Task: estimate the DFT-LDA result for Ca₃GeS (space group Pnma, no. 62).
Answer: V/N 26.5 Å3/atom

Q: What does rigid-ion Morse (force field) give for Mg2SiO4 (space group P-3m1) (-1% uniaxial strain along [0001])?
A: The elastic strain energy is 0.961 meV atom⁻¹ and the uniaxial stress (tension positive) is -2.841 GPa.

When RuAs2 (Pnnm) is measured, the volume is 16.61 Å³/atom (diffraction).
Task: estimate the MACE-MPA-0+D3(BJ) (machine-learned potential) result for marcasite-type RuAs2 (space group Pnnm).
Answer: V/N 16.6 Å3/atom

Task: estimate the r2SCAN meta-GGA result for Cs2HgO2 (space group I4/mmm) (remark: doubtful: it includes the strain energy of another functional's geometry).
Answer: formation energy -1.15 eV atom⁻¹

Task: estimate the GGA-PBE result for GeSb₂Se₂Te₂ (space group I4̄m2, no. 119).
Answer: V/N 30.0 Å3/atom

Task: estimate the LAK result for KAgH2O2 (space group Pma2).
Answer: electron effective mass 0.52 m_0

Experimentally, NSc (Fm-3m) has a Debye temperature of 721 K.
Q: What does GGA-PBEsol give for NSc (space group P6₃/mmc, no. 194) (NiAs-type starting geometry) (remark: doubtful)?
A: The polycrystalline shear modulus in the Voigt-Reuss-Hill approximation is 128.8 GPa, the polycrystalline Young's modulus (Hill) is 317.6 GPa, the Poisson's ratio νH in the Hill approximation is 0.233, the aggregate compressional wave velocity VP is 9.348 km/s, the isotropic aggregate VS is 5.513 km/s and the ΘD (elastic) is 804.4 K.

Q: What does GGA-PBEsol give for an atomically thin sheet of BiGaGeTe₄ (at the lattice parameters of GeBiSbTe₄)?
A: The average nearest-neighbor distance ⟨dNN⟩ is 2.888 angstrom, the height difference Δz between the highest and lowest atoms is 10.36 angstrom and the Ga-site bond length averaged over the 6 nearest neighbours is 2.887 angstrom.